Computed values

TASK predicts that NaNbO3 (Pm-3m) (remark: doubtful) has a me* of 0.44 m₀. r2SCAN meta-GGA gives K2MnS2 (Ibam) (+1.5% uniaxial strain along [100]) a longest S bond length in the first coordination shell of 2.442 Å and an average lateral strain of -0.497 %. DFT (PBEsol) gives TaPd7 (I4/mmm) a volume of 15 Å³ per atom. r2SCAN+D3(BJ) gives GaNaSe2 (No. 72) (keeping the AgGaSe2 lattice) a me* of 0.36 m₀. HSE12s gives Co8Ru (No. 139) (remark: doubtful: the cell isn't fully relaxed) an electronic density of states near the Fermi level (within about 0.2 eV) of 0.322 states/eV per atom, a near-EF spin polarization of -36.67 % and a maximum spin magnetic moment on a single atom of 2.411 Bohr magnetons. HSE06+D3 gives C7H5P (No. 7) a shortest P–X distance (X in the first shell) of 1.715 Å and a longest P bond length in the first coordination shell of 1.720 Å. PET-OMat-S (machine-learned potential) gives Al2Au5Y (No. 139) a softest optical mode frequency at q = 0 (negative if unstable) of 29.68 cm-1. r2SCAN+rVV10 predicts that InNi2PdSb (No. 156) has a volume of 16 Å³ per atom. rVV10 gives PbH3BrClF (Pnma) (at 4 GPa) a me* of 0.76 m₀. HSE06 hybrid DFT predicts that Ba2SrWS6 (C2/m) has a computed smallest valence-to-conduction band gap at the same k-point of 1.105 eV. TASK gives brownmillerite Ba2In2O5 (+2% axial strain in the [010] direction) a me* of 0.32 m₀. DFT-LDA predicts that L10 FeNi (No. 123) (external pressure of 8 GPa) has an electronic density of states near the Fermi level (within about 0.2 eV) of 0.666 states/eV per atom, a mean carrier speed at the Fermi energy of 4.273 10⁵ m/s, a near-EF spin polarization of -16.52 % and a maximum spin magnetic moment on a single atom of 2.402 Bohr magnetons. As measured, Fe0.5Ni0.5 (alloy, Fm-3m) at ambient pressure has an ordered moment of 2.6 μB (for Fe, neutron diffraction and magnetometry). r2SCAN meta-GGA gives Ag2As2AuK3 (No. 12) a unit cell dimension a of 10.55 Å, a unit-cell parameter b of 5.935 Å, a cell length c of 7.978 Å, a mass density of 5.121 g/cm^3, a mean nearest-neighbour distance of 2.884 Å and a conventional-cell β of 118.0 °. HSE06 hybrid DFT predicts that Mn6GaGe (P4/mmm) (-1% biaxial strain in the (100) plane) has an electronic density of states near the Fermi level (within about 0.2 eV) of 0.343 states/eV per atom, a near-EF spin polarization of 19.95 % and a maximum spin magnetic moment on a single atom of 4.508 Bohr magnetons. HSE06+D3 predicts that C3ClN (No. 11) (external pressure of 1.5 GPa) has a computed Eg of 4.8 eV. PET-OMat-S (machine-learned potential) gives AsCdGdO (No. 129) (-0.8% isotropic strain within the (001) plane) a volume of 20 Å³ per atom. rSCAN predicts that CuGaSiTe4 (No. 82) (remark: doubtful: it includes the strain energy of another functional's geometry) has an E_form of -0.2 eV atom⁻¹. HSE12s gives Co5Al6 (Immm) (-0.8% uniaxial strain along [100]) a volume of 12 Å³ per atom. r2SCAN+D3(BJ) predicts that tetradymite-type Sb2SeTe2 (R-3m) (-2% biaxial strain in the (11-20) plane) has a lattice strain Δd/d0 of the (11-20) planes of 1.042 %. DFT (PBEsol) gives O3PbZr (No. 167) a volume of 14 Å³ per atom. As measured, O3PbZr (Pbam) has a volume of 14.25 Å³/atom (300 K, diffraction). DFT (PBEsol) gives BiCu2MnSe4 (No. 121) (keeping the Cu2InMnSe4 lattice) a mean nearest-neighbour distance of 2.409 Å and a ⟨d⟩ from the Bi site to its 4 NNs of 2.757 Å. DFT (PBEsol) predicts that Fe5Pt4Ni4 (I4/m) (at 8 GPa) has an electronic density of states near the Fermi level (within about 0.4 eV) of 1.101 states/eV per atom, a near-EF spin polarization of -35.68 % and a maximum spin magnetic moment on a single atom of 2.666 Bohr magnetons. DFT (PBEsol) gives Cl6CsNaRbY (No. 216) an E_form of -2.2 eV atom⁻¹. r2SCAN meta-GGA gives CoFePd4Pt10 (No. 12) a total magnetic moment per atom of 0.5 μ_B/atom.